DFT results

Formula, Space group, System, experiment, Theory, Remark, Result
W4S5Se3, P3m1, -1% biaxial strain in the (0001) plane, -, PBE+D3(BJ), -, electron effective mass 0.50 electron masses
Mg₃NiO₄, No. 221, -, -, rigid-ion Morse (force field), -, volume 9.4 Å³ per atom
SbVSe₄, No. 187, "(0001) biaxial strain, ε = +2%", -, PBE+D3(BJ), -, lattice constant a 3.538 Å; lattice constant c 12.60 Å; density 5.939 g/cm³; mean distance to the nearest neighbour 2.669 Å; shortest distance from Se to its first shell of neighbours 2.552 Å; longest distance from Se to its first shell of neighbours 2.786 Å
β-GaAlO₃, -, -, -, DFT (PBEsol), -, electron effective mass 0.31 electron masses
lithium disilicate, No. 37, -, "formation enthalpy = -602.5 kcal/mol (298 K, crystalline, from the elements)", PBE+D3(BJ), doubtful: it includes the strain energy of another functional's geometry, formation energy -2.66 eV per atom
NiMo, No. 123, -, -, revPBE, -, formation energy 0.01 eV per atom
NbN, Fm-3m, -, -, DFT (LDA), -, density of states within about 0.2 eV of the Fermi level 0.426 states/eV per atom; mean Fermi velocity 9.103 10⁵ m/s
CdSb₂, No. 33, -, -, DFT (r2SCAN), -, lowest optical phonon at the zone centre (negative if imaginary) 30.84 cm⁻¹
W₂SSe₂Te, No. 8, under +1.2% shear between [001] and [010], -, optB88-vdW, -, calculated band gap 0.83 eV
BeMgO₂, No. 156, -, -, AM05, -, calculated smallest direct gap 4.355 eV
chromium(III) telluride, No. 148, "(11-20) biaxial strain, ε = +1%", unstrained Cr2Te3 (P-31c): volume = 24.27 Å³/atom (diffraction), MACE-MPA-0 (machine-learned potential), -, volume 26.1 Å³ per atom
Ba3Cr2Si4O14, C2, -, -, DFT (r2SCAN), -, magnetic moment 0.26 μB per atom
CaZnCd₂F₈, No. 71, -, -, HSE06@PBE, -, calculated band gap 5.72 eV
Sn3Ge3N8, P-6, +2% uniaxial strain along [1-100], -, HSE06@PBE, -, calculated band gap 1.92 eV
Ga₅Al₃S₈, No. 156, cell parameters taken from Ga₅Al₃Se₈, -, PBE+D3(BJ), -, electron effective mass 0.25 electron masses
CaCdPd₅Zn₅, No. 156, -, -, MACE-MPA-0 (machine-learned potential), without LO-TO splitting, highest zone-center phonon 249 cm⁻¹